Calculated properties

With mBEEF, we obtain for Ag3TeSe4 (space group C2/m) a density of electronic states g(E) within roughly 0.4 eV on either side of the Fermi level of 0.430 states/eV per atom.

Calculations on orthorhombic Cs2CdPb (space group Cmcm) with DFT (PBEsol) yield a unit cell dimension a of 11.95 Å, a unit-cell parameter b of 8.734 Å, a c lattice constant of 6.960 Å, a mass per unit volume of 5.351 g/cm³ and a mean nearest-neighbour distance of 3.419 Å.

With DFT (PBEsol), we obtain for trigonal MgZn2S3 (space group P-3m1) a polycrystalline shear modulus in the Voigt-Reuss-Hill approximation of 51.15 GPa, a Hill-averaged Young's modulus of 129.5 GPa, an elastic tensor component C11 of 163.2 GPa, an elastic tensor component C12 of 58.97 GPa and an elastic tensor component C13 of 53.84 GPa.

Calculations on rhombohedral cadmium hafnate (CdHfO3) (space group R-3) with DFT (PBEsol) yield a polycrystalline shear modulus in the Voigt-Reuss-Hill approximation of 47.87 GPa, a Hill-averaged Young's modulus of 130.2 GPa, an elastic tensor component C11 of 279.9 GPa, an elastic tensor component C12 of 158.3 GPa and an elastic tensor component C13 of 98.60 GPa.

Calculations on wurtzite zinc(II) sulfide (wurtzite-type initial configuration) with TM yield a structural energy difference relative to the P63mc form of 0.59 meV per atom.

Calculations on orthorhombic silver antimony ditelluride (AgSbTe2) (space group Amm2) with HSE06 hybrid DFT yield a calculated energy band gap of 0.00 eV. In the lab, AgSbTe2 (rocksalt, Fm-3m) shows a band gap of 0.01 eV.

Calculations on NbMo2Pt2Si6 (space group Cm) with r2SCAN meta-GGA yield a density of electronic states g(E) within roughly 0.4 eV on either side of the Fermi level of 0.467 states/eV per atom.

With DFT-LDA, we obtain for orthorhombic Cd2AsN3 (space group Cmc2_1) a me* of 0.12 m₀.

Calculations on trigonal Nb2Ta3Mo4 (space group P-3m1) with TM (remark: doubtful: it includes the strain energy of another functional's geometry) yield a ΔEf of -0.14 eV atom⁻¹.

Calculations on Ti3S (space group P6322) with r2SCAN meta-GGA yield an incompressibility of 126 GPa.

Calculations on Co2Pt (space group C2/m) (spins ferromagnetic) with DFT-LDA (remark: doubtful: it includes the strain energy of another functional's geometry) yield a ΔEf of -0.02 eV atom⁻¹.

With HSE06 hybrid DFT, we obtain for YCo2Mg3 (space group P6/mmm) a mean atomic volume of 19.6 Å³ per atom.

Calculations on cubic LuFe2 (space group Fd-3m) with WC yield a density of electronic states g(E) within roughly 0.2 eV on either side of the Fermi level of 0.861 states/eV per atom, a near-EF spin polarization of 20.94 % and a max. atomic spin moment ms of 1.609 Bohr magnetons. Measurements on LuFe2 (Fd-3m) find an ordered moment of 1.67 μB (for Fe, polarized neutron scattering).

With DFT-LDA, we obtain for tetragonal strontium hafnium sulfide (SrHfS3) (space group I4/mcm) a mean atomic volume of 22.2 Å³ per atom.

Calculations on TiTaRu2Si4 (space group P4mm) with PET-OMat-S (machine-learned potential) yield an elastic tensor component C44 of 88.86 GPa, a Poisson's ratio νH in the Hill approximation of 0.239, a polycrystalline longitudinal sound velocity of 5.750 km s⁻¹, a vt (polycrystal) of 3.369 km s⁻¹ and a Debye temperature from elastic wave velocities of 451.6 K.

Calculations on Ag2MnSiSe4 (space group I-4) with r2SCAN meta-GGA yield a ΔEf of -0.50 eV atom⁻¹.

With HSE06 hybrid DFT, we obtain for tetragonal Cr5B3 (space group I4/mcm) (+3.38% [001]/[100] shear strain) a calculated energy band gap of 0.00 eV. As measured, unstrained Cr5B3 (I4/mcm) has a band gap of 0 eV (metallic, no gap).

Calculations on trigonal PtSn2Nb2S10 (space group P-3m1) (2 GPa) with r2SCAN+D3(BJ) yield a calculated energy band gap of 0.00 eV.

With PET-MAD-S 1.6+D3(BJ) (machine-learned potential), we obtain for Sc3Ga2N5 (space group I-4m2) (-3.6% biaxial strain in the (001) plane) a strain energy Es of 21.39 meV per atom and a ⟨σ∥⟩ (tension positive) of -7.719 GPa.

Calculations on orthorhombic BiNO2F6 (space group Cmmm) with DFT (PBEsol) yield a calculated minimum direct energy gap of 3.155 eV.

Calculations on rhombohedral GeSi12C (space group R3m) (+1% (0001) biaxial strain) with r2SCAN meta-GGA yield a density of electronic states g(E) within roughly 0.4 eV on either side of the Fermi level of 0.043 states/eV per atom, a strain energy Es of 2.617 meV per atom and a ⟨σ∥⟩ (tension positive) of 2.199 GPa.

With r2SCAN meta-GGA, we obtain for stannite-type Cu2HgSnSe4 (+1% (001) biaxial strain) a strain energy Es of 0.820 meV per atom and a ⟨σ∥⟩ (tension positive) of 0.591 GPa.

With PET-OMat-S (machine-learned potential), we obtain for monoclinic Pb2SnZnS4 (space group Pm) a mean atomic volume of 29.5 Å³ per atom.

Calculations on rhombohedral VCr4Mo2 (space group R-3m) with MACE-MPA-0 (machine-learned potential) yield a polycrystalline shear modulus in the Voigt-Reuss-Hill approximation of 95.04 GPa, a Hill-averaged Young's modulus of 255.9 GPa, an elastic tensor component C11 of 401.6 GPa, an elastic tensor component C12 of 206.6 GPa, an elastic tensor component C13 of 229.0 GPa and an elastic tensor component C33 of 360.9 GPa.